Computed values

## Ag (space group Fm-3m), (001) surface, 12.0 Å film
DFT-PBE results
remark: doubtful: it includes the strain energy of another functional's geometry
surface energy σ: 0.75 J/m^2
experimental value: Ag (Fm-3m): mean surface energy 1.1 J/m² (at the melting point)

## zinc blende ZnSe(1 1 0) surface, 6.0 Å thin film
DFT-PBEsol results
mean nearest-neighbour distance: 2.394 Å
z_max − z_min of the slab's atomic positions: 4.293 Å
shortest interatomic contact: 2.377 Å

## CuAg2, (0001)-oriented film, roughly 13 Å in thickness, a {111} face of the cubic parent, outermost silver substituted with gold
DFT (LDA) results
DOS near E_F (about ±0.2 eV): 0.288 states/eV per atom

## PtRu2 (space group #12)
DFT-PBEsol results
mean atomic volume: 13.9 Å3/atom

## AlInZnO4 (space group #74), Ni_In, 1 of 4 replaced
DFT-HSE06 results
total spin magnetic moment of the cell: 1 μ_B
maximum site-projected spin moment: 0.852 μ_B

## La3Ag4Sn4 (space group Immm)
DFT-PBEsol results
lattice parameter along the a axis: 4.698 Å
lattice constant b: 7.327 Å
unit-cell parameter c: 15.58 Å
ρ_calc: 8.191 g/cm^3
mean nearest-neighbour distance: 2.917 Å
mean bond length at the Ag site for 5-fold coordination: 2.825 Å

## ordered Cd0.5Mg0.5S(11-20) surface (space group #156), 6.1 Å thin film
DFT (LDA) results
calculated smallest valence-to-conduction band gap at the same k-point: 2.467 eV

## TiS3 (space group #11)
PBE+D3(BJ) results
lattice parameter along the a axis: 4.898 Å
lattice constant b: 3.375 Å
unit-cell parameter c: 8.667 Å
ρ_calc: 3.366 g/cm^3
mean nearest-neighbour distance: 2.247 Å
β (conventional cell): 97.17 °
experimental value: a = 4.968, b = 3.401, c = 8.81 Å (295 K, powder X-ray diffraction, on the paper's own axes), density 3.22 g/cm³ (pycnometry)